DFT results

CaPbTe2 (P4/mmm) by DFT-PBE → volume per atom 34.2 Å³ per atom
wurtzite CdS (P63mc), -1.2% biaxial strain in the (0001) plane by DFT (LDA) → volume per atom 23.5 Å³ per atom; vs observed: unstrained CdS (P63mc): volume 25.12 Å³/atom (diffraction)